First-principles data

fcc titanium; spline MEAM (force field); elastic Debye temperature 383.1 K [lab value: Ti (hcp, P63/mmc): Debye temperature 430 K]
scandium aluminate (ScAlO₃) (R3c); GGA-PBE; elastic Debye temperature 764.7 K
LaLuAl₂O₆ (P3̄m1); GGA-PBEsol; elastic Debye temperature 472.8 K
Al₂NP (P4̄m2); PBE+D3(BJ); elastic Debye temperature 648.6 K
SnGe₂O₆ (C2); TPSS; elastic Debye temperature 247.5 K
AlVO4 (Cmmm); GGA-PBE; elastic Debye temperature 823.2 K
Ge₉Si₅ (R3m); GFN1-xTB (tight binding); elastic Debye temperature 355.2 K
Mg₅Zn₂O₇ (R3̄m); GGA-PBEsol; elastic Debye temperature 734.6 K
InGa₃As₂Sb₂ (Amm2); PET-OMat-S (machine-learned potential); elastic Debye temperature 250.2 K
mercuric oxide (HgO) (P6₃mc); PW91; elastic Debye temperature 116.1 K
gallium niobate (GaNbO₄) (I4̄m2); GGA-PBEsol; elastic Debye temperature 445.8 K
TiTaN₂ (P3̄m1); GGA-PBE; elastic Debye temperature 664.9 K
TaTiC₂ (P4/mmm); optB88-vdW; elastic Debye temperature 697.2 K
GaAlN2 (P3m1); GGA-PBE; elastic Debye temperature 727.2 K
YIn₂N₃ (Immm), lattice fixed to that of YSc₂N₃; GGA-PBEsol; elastic Debye temperature 551.5 K
aluminum nitride (AlN); GGA-PBEsol; elastic Debye temperature 918.8 K [lab value: Debye temperature 1150 K (wurtzite)]
Mg₃ZnO₄ (Pm3̄m); PET-OMAD-S (machine-learned potential); elastic Debye temperature 788.6 K
Sn₄C₃Ge (Amm2); PET-MAD-S 1.6 (machine-learned potential); elastic Debye temperature 330.7 K
KC (Immm); PET-OMAD-S (machine-learned potential); elastic Debye temperature 227.1 K
Al₅P₄As (Imm2); SevenNet-l3i5 (machine-learned potential); elastic Debye temperature 467.2 K
YIn₂AlN₄ (P2/m); LDA; elastic Debye temperature 566.5 K
baddeleyite-type titanium dioxide; GGA-PBE; elastic Debye temperature 644.1 K [lab value: TiO2 (tetragonal): Debye temperature 760 K (single crystal)]
rock salt cadmium sulfide (Fm3̄m); LDA; elastic Debye temperature 313.7 K [lab value: CdS (P63mc): Debye temperature 216 K (calorimetric, low-temperature limit, T = 0; Mn impurity present)]
platinum silicide (PtSi) (Pmmn), lattice fixed to that of NiSi; GGA-PBEsol; elastic Debye temperature 448.6 K
m-hafnium oxide; GGA-PBE; elastic Debye temperature 460.7 K [lab value: Debye temperature 484 K (polycrystal, from elastic constants, from sonic-resonance elastic moduli)]
B₄PAs₂Sb (Pmm2); PET-OMAD-S (machine-learned potential); elastic Debye temperature 603.8 K
cobalt (Co) (Fm3̄m); GGA-PBE; elastic Debye temperature 512.2 K [lab value: Debye temperature 410 K (cubic)]
In2BPSb2 (P3m1); GGA-PBE; elastic Debye temperature 238.2 K
HfWTi₂O₈ (Pmm2); GGA-PBEsol; elastic Debye temperature 344.8 K
Rb₂AuCuO₂ (C2/m); GGA-PBEsol; elastic Debye temperature 138.6 K
GaAl₃B₂P₆ (Cm); PET-MAD-S 1.6 (machine-learned potential); elastic Debye temperature 619.3 K
SnSi₅Ge₆ (C2); SevenNet-l3i5 (machine-learned potential); elastic Debye temperature 331.6 K